With r2SCAN meta-GGA, we obtain for orthorhombic MnRuSn (space group Pnma, orthorhombic) a largest atomic moment of 3.88 μB, a magnetisation of 0.00 T, a size of the spin polarisation at Fermi level of 0.00 % and a lead of parallel spins over the best other order of -80 meV per magnetic atom.

With r²SCAN+rVV10, we obtain for the rhombohedral TlNbI$_6$ (0001) surface (space group R3, rhombohedral) a surface energy of 0.12 J/m².

With r2SCAN meta-GGA, we obtain for NbWSi4N8 (space group Pmma) a net magnetic moment of 0.00 μB per atom.

With r2SCAN meta-GGA, we obtain for CaMgN (space group C2/m) a density of 2.15 g/cm³, an energy above competing phases of 69 meV/atom, a cohesive energy of 3.65 eV/atom and a states at Fermi level of 0.23 per eV per atom.

Calculations on trigonal MgNb$_2$N$_3$ (space group P$\bar{3}$1m, trigonal) with r2SCAN meta-GGA yield a volume of 10.4 Å³ per atom.

With HSE06+D3, we obtain for hexagonal Ga$_2$SeS (space group P6$_3$mc, hexagonal) a volume of 22.3 Å³ per atom.

With r2SCAN meta-GGA, we obtain for monoclinic Ba$_4$YBi$_2$TaO$_{12}$ (space group P2/m, monoclinic) a density of 7.50 g/cm³ and a cohesive energy of 5.67 eV/atom.

With HSE06+D3, we obtain for orthorhombic InSeCl (indium selenide chloride) (space group Pnnm, orthorhombic) a formation energy of -0.92 eV per atom.

With r2SCAN meta-GGA, we obtain for Ba6Gd2Os3O18 (space group C2/m) a volume of 14.8 Å³ per atom.

With HSE06 hybrid DFT, we obtain for cubic In$_3$AlP$_4$ (space group P$\bar{4}$3m, cubic) a computed least direct gap of 2.02 eV. As measured, In3AlP4 (alloy, P63mc) has a band gap of 2.05 eV (nanostructure, 300 K, cathodoluminescence).

Calculations on trigonal ReSiB$_3$As$_4$ (space group P3m1, trigonal) with HSE06 hybrid DFT yield a computed least direct gap of 0.88 eV.

Calculations on a (11$\bar{2}$3) slab of hexagonal RuB (ruthenium monoboride) (space group P6$_3$/mmc, hexagonal) with r2SCAN meta-GGA yield a surface energy of 2.42 J/m².

Calculations on orthorhombic CsYMnSe$_3$ (space group Cmcm, orthorhombic) with r²SCAN+rVV10 yield a net magnetic moment of 0.00 μB per atom.

With r2SCAN meta-GGA, we obtain for the (01-14) surface of Sc4Zr2Tc3Al3 (space group P-3m1) a work function of 3.92 eV.

Calculations on monoclinic Be$_2$AlSi$_3$O$_5$N$_3$ (space group Pm, monoclinic) with HSE06 hybrid DFT yield a computed least direct gap of 5.15 eV.

Calculations on CsCl-type LaMg (spin-orbit: if heavy) with r2SCAN meta-GGA yield a logarithmic mean energy of the phonons that couple in r2SCAN, with any correction for spin-orbit coupling of 9.4 meV, a London penetration depth without defects in r2SCAN, with any correction for spin-orbit coupling of 70 nm, a coherence length without defects in r2SCAN, with any correction for spin-orbit coupling of 184 nm, a spread of the superconducting gap over the Fermi surface in r2SCAN, with any correction for spin-orbit coupling of 38 %, a product of λ and the phonons' mean square energy in r2SCAN, with any correction for spin-orbit coupling of 105 meV² and a depairing current density without defects of 11 MA/cm².